DFT results

AgPtRu3 (R3m) was studied in PET-OMAD-S (machine-learned potential), where its softest optical mode frequency at q = 0 (negative if unstable) equals 62.05 cm^-1.
Within DFT (PBE), Al7Co4Ir (Pmmm) (-0.5% equibiaxial strain in (001)) is found to have a density of states within about 0.4 eV of the Fermi energy of 0.627 states/eV per atom, a strain energy Es of 0.928 meV per atom and a mean in-plane normal stress in the tension-positive convention of -1.889 GPa.
Within DFT-LDA, In3N4Sc (Pm-3m) (+2.4% strain along [111], no Poisson relaxation) is found to have a calculated band-gap energy of 0.0 eV.
Fe2CoNi2 (I4mm) was studied in DFT (PBEsol), where its largest local magnetic moment (spin contribution) equals 2.545 μ_B.
B3GaN2P2 (Pmm2) was studied in HSEsol, where its calculated smallest valence-to-conduction band gap at the same k-point equals 2.061 eV.
Within DFT (PBE), Al4InN6Sc (Cm) (+3% equibiaxial strain in (001)) is found to have a strain energy Es of 21.32 meV per atom and a mean in-plane normal stress in the tension-positive convention of 9.156 GPa.
Cr5Te8 (C2/m) (+1% biaxial strain in the (001) plane) was studied in DFT-LDA, where its volume per atom equals 23 Å3/atom.
Pb2HfTiO6 (I4/m) was studied in DFT (PBEsol) (remark: doubtful), where its direction-averaged hole mass mh (harmonic mean) equals 0.657 m₀.
Al2GaInO6 (R3) (+1% equibiaxial strain in (0001)) was studied in PBE+D3 (remark: doubtful), where its direction-averaged hole mass mh (harmonic mean) equals 1.775 m₀.
orthorhombic cesium lead bromide was studied in DFT-LDA (remark: doubtful: it includes the strain energy of another functional's geometry), where its formation enthalpy equals -1.6 eV atom⁻¹.
Within MACE-MPA-0 (machine-learned potential), Ge2SeSnTe2 (Imm2) (remark: without LO-TO splitting) is found to have a highest optical phonon frequency at Γ of 172 cm^-1.
Within MACE-MPA-0 (machine-learned potential), BiIn2LuO6 (P-3m1) is found to have a single-crystal elastic constant C44 of 62.02 GPa, a Poisson's ratio (Hill) of 0.338, a polycrystalline P-wave velocity of 5.141 km/s, a shear sound speed (polycrystalline) of 2.544 km/s and a θD from elastic constants of 346.5 K.
As measured, unstrained Ga0.5In0.5Sb (alloy, F-43m) has a band gap of 0.34 eV. Within DFT (PBEsol), CuPt-ordered GaInSb2 (+1% equibiaxial strain in (11-20)) is found to have a calculated band-gap energy of 0.0 eV.
Within DFT-LDA, ZrS2 (P42/nmc) is found to have a volume per atom of 20 Å3/atom.
Experimentally, unstrained Al2O3 (R-3c) has a volume of 8.50 Å³/atom (diffraction). Within PBE+D3, aluminum oxide (R3m) (+0.8% axial strain in the [0001] direction) (remark: doubtful) is found to have a volume per atom of 9 Å3/atom.
ZrVMoSi6 (P2) (+1.6% biaxial strain in the (001) plane) was studied in RPBE, where its density of states within about 0.2 eV of the Fermi energy equals 0.380 states/eV per atom.
CoNi2Cu2 (R3m) was studied in r2SCAN meta-GGA, where its total magnetic moment per atom equals 0.6 μ_B/atom.
Within DFT (PBEsol), TlAlCO (P63mc) is found to have a softest optical mode frequency at q = 0 (negative if unstable) of 29.27 cm^-1.
Within RPBE, Ca2MnNiO6 (P4/mmm) (remark: doubtful: it includes the strain energy of another functional's geometry) is found to have a formation enthalpy of -1.8 eV atom⁻¹.
Ag3Cu2NiSn2 (Pmm2) (-0.75% biaxial strain in the (001) plane) was studied in DFT-LDA, where its density of states within about 0.2 eV of the Fermi energy equals 0.341 states/eV per atom, its strain energy Es equals 0.772 meV per atom and its mean in-plane normal stress in the tension-positive convention equals -1.106 GPa.
MnZnP4 (P21/c) was studied in DFT (PBE), where its formation enthalpy equals -0.1 eV atom⁻¹.
MgO2Zn (P3m1) (-3% equibiaxial strain in (10-10)) was studied in r2SCAN+D4, where its electron band mass equals 0.34 m₀.
Experiment gives SiC (F-43m) a Vickers hardness of 26 GPa (β), a longitudinal speed of sound of 11.2 km/s (cubic) and a Debye temperature of 1200 K (3C). Experiment gives SiC (phase not stated) a transverse speed of sound of 7.43 km/s (ultrasonic). Within MACE-MPA-0 (machine-learned potential), 3C-silicon carbide (F-43m) is found to have a Vickers hardness predicted by an empirical model of 24.01 GPa, a polycrystalline P-wave velocity of 11.66 km/s, a shear sound speed (polycrystalline) of 7.099 km/s and a θD from elastic constants of 1065 K.
IrPdSi2 (Pmm2) was studied in TPSS, where its density of states within about 0.4 eV of the Fermi energy equals 0.291 states/eV per atom.